Calculated properties

[DFT-r2SCAN] Gd1 K3 O6 Sc2(101̄) surface [C2/m, monoclinic]: E_surf = 0.6 J/m^2
[DFT-r2SCAN] ordered Ta₀.₂₅Nb₁.₇₅O₅ [Immm, orthorhombic]: mass per unit volume = 4.81 g/cc, formation energy with respect to competing phases = 13 meV atom⁻¹, crystal binding energy relative to isolated atoms = 6.82 eV per atom
[DFT-r2SCAN] Nb1 O4 Rb3(100) surface [P2₁3, cubic] (remark: perhaps lowered by a distortion): E_surf = 0.3 J/m^2
[the study of doping limits (r²SCAN, against HSE06's band edges)] O4 Pt1 Zn2 [Imma, orthorhombic]: n-type doping limit below the conduction band minimum = 0.77 eV, E_pin(p-type) − E_VBM = 0.36 eV
[r²SCAN+rVV10] La1 Mo4 N1 O15 Pb3 [P1, triclinic]: mass per unit volume = 6.64 g/cc, formation energy with respect to competing phases = 12 meV atom⁻¹, crystal binding energy relative to isolated atoms = 5.65 eV per atom
[r²SCAN+rVV10] ordered Ca₄Mg₀.₅Cd₁.₅As₂Te₃ [Pm, monoclinic]: heat of formation = -1.4 eV per atom
[r²SCAN+rVV10] Ge1 Li1 Na1 O4 Zn1 [I4̄, tetragonal]: volume = 12 Å³/atom
[DFT-r2SCAN] CsOH [Cmc21], (010) surface: E_surf = 0.1 J/m^2
[DFT-r2SCAN] Al3 Cs3 Rb1 S8 Tl1 [Cc, monoclinic]: volume = 29 Å³/atom
[r²SCAN+rVV10] TlBi15O8F32 [P1], (100) surface: E_surf = 0.6 J/m^2
[r²SCAN+rVV10] Te10 V7(601̄) surface [C2/m, monoclinic]: workfunction = 4.9 eV
[DFT (LDA)] Ir1 Mo1 Pt7 [Fmm2, orthorhombic]: volume = 15 Å³/atom
[r²SCAN+rVV10] Co2 Ga1 Sb1 [P2₁, monoclinic] (remark: the magnetic order is undecided): net spin moment = 0.0 Bohr magnetons per atom
[DFT-r2SCAN] Au3 Zn1 [Cmce, orthorhombic]: volume = 17 Å³/atom; vs measured: volume = 16.26 Å³/atom (diffraction)
[r²SCAN+rVV10] MgGeAs2 [I-42d]: mass per unit volume = 4.20 g/cc, crystal binding energy relative to isolated atoms = 3.35 eV per atom
[r²SCAN+D4] Br1 F3 Nb4 O22 Ta6 [P1, triclinic]: net spin moment = 0.0 Bohr magnetons per atom
[DFT-r2SCAN] NdCuO3 [Pnma]: mass per unit volume = 6.96 g/cc, formation energy with respect to competing phases = 23 meV atom⁻¹
[DFT-r2SCAN] La1 Ni2 Zn3(101) surface [Pnma, orthorhombic], NM calculation: workfunction = 3.2 eV
[r²SCAN+rVV10] La5 Rh1 Te4 [R3̄m, rhombohedral]: net spin moment = 0.0 Bohr magnetons per atom
[vdW-DF-cx] F3 O3 Se1 Ta1 [R3̄, rhombohedral]: net spin moment = 0.0 Bohr magnetons per atom
[DFT-r2SCAN] Au3 Hf2 Na1 O6 [C2/m, monoclinic]: volume = 15 Å³/atom
[r²SCAN+rVV10] Cd2 F6 Hg1 [P3̄m1, trigonal]: G-modulus = 30 GPa, tensile modulus = 83 GPa
[r²SCAN+rVV10] Hg2SnGeAs4 [I-4], (001) surface: E_surf = 0.7 J/m^2
[DFT-HSE06] Mo2 O9 Zn3 [P2₁/m, monoclinic]: theoretical energy gap = 4.8 eV